compound, symmetry, case, theory, remark, result, experimental value
Al4AsSb2P, "Pm, No. 6", -, RPBE, -, calculated maximum gap around the Fermi energy 0.529 eV; calculated gap between the highest occupied and lowest unoccupied levels 0.529 eV, -
ZnSiO3, "Imm2, No. 44", "nitrogen incorporated on the oxygen sublattice (site 3 of 4), 1 in 30", HSE06@PBE, doubtful, calculated maximum gap around the Fermi energy 2.588 eV, -
LiAlO2, P41212, "Cd substituting for Li, 12.5% Cd", revPBE, -, calculated maximum gap around the Fermi energy 3.551 eV; calculated gap between the highest occupied and lowest unoccupied levels 0.000 eV, -
HfTi3O8, "C222, No. 21", "neutral vacant oxygen site (site 1 of 3), 36-atom cell", GGA-PBEsol, "doubtful: the moment doesn't fit the electron count, so bands are partly filled on this k-mesh", calculated maximum gap around the Fermi energy 2.273 eV; calculated gap between the highest occupied and lowest unoccupied levels 0.000 eV, -
orthorhombic ZnSiN2, -, "boron incorporated on the silicon sublattice, 1 in 8", GGA-PBE, -, calculated maximum gap around the Fermi energy 3.068 eV; calculated gap between the highest occupied and lowest unoccupied levels 0.000 eV, -
MgCd3Zn2Te6, P3m1, "neutral Te vacancy (site 4 of 6), 36-atom cell", PBE+D3, -, calculated maximum gap around the Fermi energy 0.839 eV; calculated gap between the highest occupied and lowest unoccupied levels 0.839 eV, -
GaBP2, "P3m1, No. 156", under +0.5% of biaxial strain in the (0001) plane, optB88-vdW, -, calculated maximum gap around the Fermi energy 0.481 eV; calculated gap between the highest occupied and lowest unoccupied levels 0.481 eV, -
willemite-II Si3N4, -, "neutral vacant silicon site, 28-atom cell", HSE06+D3(BJ), -, calculated maximum gap around the Fermi energy 3.104 eV; calculated gap between the highest occupied and lowest unoccupied levels 1.446 eV; net μ_spin per cell 4 μB; largest atomic spin magnetic moment 0.524 μB, undoped Si3N4 (amorphous): band gap 5.0 eV (298 K)
ScGe2SbTe5, "P3m1, No. 156", "neutral vacant tellurium site (next to 6 Ge), 36-atom cell", HSEsol, -, calculated maximum gap around the Fermi energy 0.505 eV; calculated gap between the highest occupied and lowest unoccupied levels 0.505 eV, -
Si5GeN8, "Cc, No. 9", -, GGA-PBE, -, calculated maximum gap around the Fermi energy 4.103 eV; calculated gap between the highest occupied and lowest unoccupied levels 4.103 eV, -
ScAl3N4, "Pm-3m, No. 221", "oxygen incorporated on the nitrogen sublattice (next to 6 Al), 25% O", HSE06 hybrid DFT, -, calculated maximum gap around the Fermi energy 1.730 eV; calculated gap between the highest occupied and lowest unoccupied levels 0.000 eV, -
Cd5STe4, Cm, "In substituting for Cd (site 4 of 5), 1 in 15", PBE+D3(BJ), -, calculated maximum gap around the Fermi energy 0.234 eV; calculated gap between the highest occupied and lowest unoccupied levels 0.000 eV, -
InAlS3, "P6_3/mmc, No. 194", -, HSE06 hybrid DFT, -, calculated maximum gap around the Fermi energy 2.174 eV; calculated gap between the highest occupied and lowest unoccupied levels 2.174 eV, -
MgZnGe2O6, "R3, No. 146", -, PBEsol+D3(BJ), -, calculated maximum gap around the Fermi energy 2.676 eV; calculated gap between the highest occupied and lowest unoccupied levels 2.676 eV, -
ScCdInO4, "R3m, No. 160", -, HSE06 hybrid DFT, -, calculated maximum gap around the Fermi energy 2.823 eV; calculated gap between the highest occupied and lowest unoccupied levels 2.823 eV, -
AlInN2, "R-3m, No. 166", -, HSE06@PBE, -, calculated maximum gap around the Fermi energy 3.124 eV; calculated gap between the highest occupied and lowest unoccupied levels 3.124 eV, "Al0.5In0.5N (alloy, wurtzite, P63mc): optical gap 2.56 eV (film, sputtered on sapphire, degenerate n-type 10^20-10^21 cm-3, Burstein-Moss shifted)"
MnBiS2Cl, "C2/m, No. 12", -, HSE06 hybrid DFT, -, calculated maximum gap around the Fermi energy 2.048 eV; calculated gap between the highest occupied and lowest unoccupied levels 2.048 eV; largest atomic spin magnetic moment 4.535 μB, -
2H beta-GaSe, -, "silicon incorporated on the gallium sublattice, 1 in 16", DFT-LDA, -, calculated maximum gap around the Fermi energy 0.478 eV; calculated gap between the highest occupied and lowest unoccupied levels 0.000 eV, undoped GaSe (P63/mmc): band gap 2.0 eV
ilmenite-type MnSnO3, "R-3, No. 148", -, revPBE, -, calculated maximum gap around the Fermi energy 0.454 eV; calculated gap between the highest occupied and lowest unoccupied levels 0.454 eV, -
MgZn3O4, "Pm-3m, No. 221", "neutral magnesium antisite on the zinc site, 32-atom cell", GGA-PBEsol, -, calculated maximum gap around the Fermi energy 1.243 eV; calculated gap between the highest occupied and lowest unoccupied levels 1.243 eV, "MgZn3O4 (alloy, P63mc): band gap 3.83 eV (film, optical absorption)"
AgMg2GaS4, "Pmn2_1, No. 31", -, PBE0@PBE, -, calculated maximum gap around the Fermi energy 4.118 eV; calculated gap between the highest occupied and lowest unoccupied levels 4.118 eV, -
Mg6SeTe5, "P3m1, No. 156", -, HSE06 hybrid DFT, -, calculated maximum gap around the Fermi energy 2.813 eV; calculated gap between the highest occupied and lowest unoccupied levels 2.813 eV, -
MgZnSi2N4, "P2_1, No. 4", -, PBE0@PBE, -, calculated maximum gap around the Fermi energy 5.641 eV; calculated gap between the highest occupied and lowest unoccupied levels 5.641 eV, -
In2Ga2PAs3, Pmm2, "neutral As vacancy (site 1 of 3), 32-atom cell", DFT-LDA, doubtful, calculated maximum gap around the Fermi energy 0.279 eV, -
Al7P2As5, "R3m, No. 160", -, GGA-PBEsol, -, calculated maximum gap around the Fermi energy 1.284 eV; calculated gap between the highest occupied and lowest unoccupied levels 1.284 eV, -
Mo2SSe3, P3m1, -, HSE06@PBE, -, calculated maximum gap around the Fermi energy 1.151 eV; calculated gap between the highest occupied and lowest unoccupied levels 1.151 eV, -
Ag3SbSe3, "R3c, No. 161", -, GGA-PBE, -, calculated maximum gap around the Fermi energy 0.621 eV; calculated gap between the highest occupied and lowest unoccupied levels 0.621 eV, -
beta-InSe, -, -, r2SCAN+D4, -, calculated maximum gap around the Fermi energy 0.789 eV; calculated gap between the highest occupied and lowest unoccupied levels 0.789 eV, "band gap 1.34 eV (12 K, photoluminescence)"
La2O2Se, C2/m, under +1% of biaxial strain in the (10-10) plane, r2SCAN meta-GGA, -, calculated maximum gap around the Fermi energy 2.682 eV; calculated gap between the highest occupied and lowest unoccupied levels 2.682 eV, -
double perovskite La2CrFeO6, "R-3, No. 148", "neutral vacant oxygen site, 30-atom cell", GGA-PBEsol, -, calculated maximum gap around the Fermi energy 0.467 eV; calculated gap between the highest occupied and lowest unoccupied levels 0.000 eV, -
β-Ge3N4, -, -, PBE0, -, calculated maximum gap around the Fermi energy 4.145 eV; calculated gap between the highest occupied and lowest unoccupied levels 4.145 eV, -
GaAl2P2As, "P3m1, No. 156", "lead incorporated on the aluminum sublattice (next to 3 As and 1 P), 1 in 8", GGA-PBEsol, -, calculated maximum gap around the Fermi energy 0.437 eV; calculated gap between the highest occupied and lowest unoccupied levels 0.000 eV, -